Computed values

- Pb2Sn2Se3S in #139, at p = 2 GPa: r2SCAN meta-GGA lattice constant a 5.982 Å, lattice constant c 11.98 Å, density 7.132 g/cm³, mean distance to the nearest neighbour 2.964 Å, shortest distance from S to its first shell of neighbours 2.918 Å, longest distance from S to its first shell of neighbours 2.991 Å
- GeSi2O6 in #5, uniaxial [001] strain of +2%, laterally clamped: HSE06@PBE theoretical smallest direct gap 6.610 eV
- BaVO2S in #25, +1.5% [010] uniaxial strain: DFT (PBEsol) longest distance from S to its first shell of neighbours 2.360 Å
- AlB3N2As2 in #25: rev-vdW-DF2 mean electron mass 0.48 m_e
- Al8Te4Se3S in #156, -3.6% equibiaxial strain in (0001), other strain components zero: r2SCAN+D3(BJ) theoretical smallest direct gap 1.903 eV
- Cu2PbP2Cl2 in #42: DFT-LDA density of states within about 0.2 eV of the Fermi level 0.423 states/eV per atom
- MgCdSn2O6 in #146, at p = 8 GPa: DFT (PBE) volume 11.9 Å³/atom
- In3NAsSb in #156: SevenNet-l3i5 (machine-learned potential) volume 26.5 Å³/atom
- MoSSe in #187: PBE+D3(BJ) volume 18.4 Å³/atom
- Fe6Co6PtNi in #99, +1% equibiaxial strain in (100), other strain components zero: r2SCAN meta-GGA density of states within about 0.4 eV of the Fermi level 0.545 states/eV per atom, spin polarisation near the Fermi level -51.03 %, largest spin moment on one atom 3.149 μB
- KAgAl2F8 in #65: PET-MAD-S 1.6+D3(BJ) (machine-learned potential) (remark: without LO-TO splitting) top optical phonon 678 cm-1
- In3Ga2BN6 in P3m1, at 7.5 GPa: SCAN theoretical band gap 0.51 eV
- CoFe in R-3m, started as CuPt type: DFT (PBE) net moment 2.07 μB/atom; vs experiment: CoFe (Pm-3m): net moment 2.42 μB/atom (at room temperature, by vibrating sample magnetometry, on an annealed powder)
- C14 TiZn2 in P63/mmc: PET-OMat-S (machine-learned potential) volume 15.2 Å³/atom; vs experiment: volume 15.19 Å³/atom (diffraction)
- ZrMoCN in R3m: PET-MAD-S 1.6 (machine-learned potential) elastic constant C44 145.6 GPa, Poisson's ratio (Hill average) 0.302, longitudinal speed of sound in a polycrystal 7.373 km/s, transverse speed of sound in a polycrystal 3.927 km/s, elastic Debye temperature 581.6 K
- MgZn in #221, lattice fixed to that of AgZn: r2SCAN meta-GGA density of states within about 0.2 eV of the Fermi level 0.274 states/eV per atom, mean Fermi velocity 13.02 10⁵ m/s